Q: What does HSE06 give for K3P7 (R3c)?
A: The computed band gap is 3.0 eV.

Q: What does HSE06+D3 give for NaSbTeSe (Pm)?
A: The computed band gap is 0.3 eV.

Task: estimate the PBE result for LiAgGeO$_{3}$ (P2$_{1}$, monoclinic).
Answer: computed band gap 1.1 eV

Experimentally, AuIn2 (Fm-3m) has a band gap of 0 eV (a metal, no gap).
Task: estimate the r²SCAN result for AuIn$_{2}$ (R$\bar{3}$m, rhombohedral).
Answer: computed band gap 0.0 eV

Q: What does HSE06 give for CsRbCd2I6 (P63/mmc)?
A: The computed band gap is 1.9 eV.

Q: What does r²SCAN+rVV10 give for IrSeBr (R$\bar{3}$, rhombohedral) (no spin)?
A: The computed band gap is 1.2 eV.

Task: estimate the PBE result for SrCuF$_{4}$ (I4/mcm, tetragonal).
Answer: computed band gap 1.5 eV

Task: estimate the r²SCAN result for Ni$_{3}$Fe$_{2}$Te$_{2}$O$_{12}$ (R3, rhombohedral).
Answer: computed band gap 0.9 eV

Task: estimate the r²SCAN result for CsRbNiAs$_{2}$ (Cmcm, orthorhombic).
Answer: computed band gap 0.6 eV

Task: estimate the r²SCAN+U result for Ni2Pd3Au2O8 (P-1).
Answer: computed band gap 0.5 eV

Task: estimate the r²SCAN result for Cu2ZrCl6 (C2/m).
Answer: computed band gap 2.0 eV

Q: What does HSE06 give for Cs$_{2}$PtBi$_{2}$ (Cmcm, orthorhombic)?
A: The computed band gap is 0.0 eV.

Task: estimate the HSE06 result for Ag3F8 (P21/c).
Answer: computed band gap 1.9 eV

Task: estimate the r²SCANh result for Sr$_{3}$SnTeS$_{7}$ (P6$_{3}$, hexagonal).
Answer: computed band gap 3.4 eV

In the lab, ScVO4 (I41/amd) shows an optical gap of 3.49 eV (77 K, lowest band of the luminescence excitation spectrum).
Task: estimate the HSE06 result for scheelite-type ScVO$_{4}$ (I4$_{1}$/a, tetragonal).
Answer: computed band gap 4.0 eV

Task: estimate the r²SCAN+rVV10 result for BeHCl (C222$_{1}$, orthorhombic).
Answer: computed band gap 6.0 eV

Task: estimate the HSE06 result for Cs$_{3}$LaBr$_{6}$ (P2$_{1}$/c, monoclinic).
Answer: computed band gap 5.8 eV

Task: estimate the r²SCAN0 result for SrBeF$_{4}$ (I4$_{1}$/a, tetragonal).
Answer: computed band gap 11.4 eV

Q: What does HSE06 give for RbYW$_{2}$O$_{8}$ (C2/c, monoclinic)?
A: The computed band gap is 5.2 eV.

Task: estimate the r²SCAN+U result for SrCaMo$_{2}$O$_{6}$ (P2$_{1}$/m, monoclinic).
Answer: computed band gap 0.8 eV

In the lab, Bi2O3 (phase not stated) shows a band gap of 2.8 eV (n-type electrode).
Q: What does HSE06 give for Bi2O3 (Pnma)?
A: The computed band gap is 2.8 eV.

Task: estimate the r²SCAN+rVV10 result for CsNa2Bi (P63/mmc).
Answer: computed band gap 0.4 eV

As measured, CuBS2 (I-42d) has an optical gap of 3.61 eV (at an unstated temperature, by diffuse reflectance, on a powder).
Q: What does HSE06 give for CuBS$_{2}$ (P$\bar{4}$m2, tetragonal)?
A: The computed band gap is 1.7 eV.

Measurements on KOs2O6 (Fd-3m) find a band gap of 0 eV (β-pyrochlore, a metal, no gap).
Task: estimate the r²SCAN result for KOs$_{2}$O$_{6}$ (Fd$\bar{3}$m, cubic).
Answer: computed band gap 0.0 eV